Calculated properties

| Crystal | Space group | experiment | Theory | Remark | ε(0) |
|---|---|---|---|---|---|
| perovskite KZnF3 | Pm-3m | static permittivity 8.6 (single crystal, infrared reflectivity at room temperature) | DFT (PBE) | - | 10.6 |
| hübnerite (MnWO4) | - | static permittivity 16.5 (298 K, component 33, at 5 to 500 kHz) | r²SCAN+D3, with HSE06's ε∞ | D3 may have made this false | 15.2 |
| melilite-type Ca2ZnSi2O7 | - | static permittivity 11 (polycrystal, microwave measurement) | DFT (PBEsol) | - | 12.1 |
| rock-salt KBr | Fm-3m | static permittivity 4.88 (300 K) | r²SCAN+rVV10 | - | 4.6 |
| geikielite (MgTiO3) | R-3 | static permittivity 17.5 (298 K) | DFT (PBEsol) | - | 19.0 |
| zabuyelite (Li2CO3) | - | static permittivity 4.9 (291 K, at 0.2 MHz) | r²SCAN+D3 | - | 5.3 |
| CdSb | Pbca | static permittivity 16.4 | r²SCAN+D4 | - | 29.2 |
| Ba3ZnSb2O9 | P63/mmc | static permittivity 13 (ceramic, at 7.7 GHz) | r²SCAN0 | - | 18.1 |
| Cs2W3O9(TeO3) | P63 | - | PBE+U | - | 36.2 |
| Sr2CuO2Cl2 | I4/mmm | static permittivity 8.3 (quoted experimental value) | HSE06+D3 | - | 9.3 |
| w-InN | - | static permittivity 13.1 | HSE06 hybrid DFT | - | 12.3 |
| BaGd2ZnO5 | Pnma | static permittivity 17.2 (ceramic, at 9.8 GHz) | HSE06+D3 | - | 19.8 |
| tetragonal spinel LiZnNbO4 | P4322 | static permittivity 14.6 (powder, microwave resonance at 8.7 GHz) | r²SCAN+D4 | - | 16.0 |
| Li3BO3 | P21/c | static permittivity 5 (ceramic, approximate value, microwave frequency) | PBE0 | - | 6.8 |
| rhombohedral LiNbO3 | R3c | static permittivity 28 (single crystal, along polar axis) | B3LYP | - | 36.7 |
| ScF3 | Pm-3m | - | r²SCAN+D3 | - | 7.4 |
| inverse perovskite LiBaF3 | - | static permittivity 11.71 (cubic) | r2SCAN meta-GGA | - | 12.6 |
| KTP-type TlTiO(PO4) | - | - | r²SCAN+rVV10 | - | 24.9 |
| MgTe2O5 | Pbcn | static permittivity 10.5 (ceramic, at 5.3 GHz) | B3LYP | - | 14.0 |
| Gd2CuO4 | I4/mmm | static permittivity 13.5 (single crystal, in the basal plane, 300 K, infrared reflectance) | r²SCAN+D4, with PBEsol+U's ε∞ | - | 19.8 |
| ilmenite NiTiO3 | - | static permittivity 14.83 (powder, 0 K, capacitance at 1 kHz) | BLYP | - | 24.1 |
| Bi12GeO20 | I23 | static permittivity 38 (point group 23, single crystal) | DFT-LDA | - | 31.6 |
| rock-salt RbCl | - | static permittivity 5 (at 2 MHz) | BLYP | - | 5.9 |
| columbite CoNb2O6 | - | static permittivity 20.5 (ceramic, at microwave frequency) | DFT (PBE) | - | 31.2 |
| 3C-SiC | - | static permittivity 9.72 | r²SCAN+D4 | - | 9.8 |
| orthorhombic LaGaO3 | Pnma | static permittivity 25 (single crystal) | HSEsol | - | 24.7 |
| Mn4Nb2O9 | P-3c1 | static permittivity 16 (at microwave frequency) | DFT (PBE) | - | 25.8 |
| B4 ZnO | - | static permittivity 8.84 (compressional-mode transducer orientation) | DFT (PBEsol) | - | 10.4 |
| Ca2MgSi2O7 | P-421m | static permittivity 11.7 (in the basal plane, 295 K, capacitance) | PBE0 | - | 11.6 |
| calcite-type FeCO3 | - | static permittivity 6.78 (siderite, natural mineral) | PBE+D3 | D3 may have made this false | 13.7 |
| Li2MoO4 | R-3 | static permittivity 5.61 (ceramic, microwave, cold sintered, 95.7% dense) | BLYP | - | 5.5 |
| antiferroelectric orthorhombic PbHfO3 | - | static permittivity 390 (300 K, at 100 kHz) | r²SCAN+rVV10 | - | 86.0 |